K3Na2LiTeO6 (Cc): calculated and measured properties

### Volume
| source | value | notes |
|---|---|---|
| r2SCAN | 14.27 Å³/atom | calculated |
| r²SCANh | 14.15 Å³/atom | calculated |
| measured | 14.36 Å³/atom | diffraction |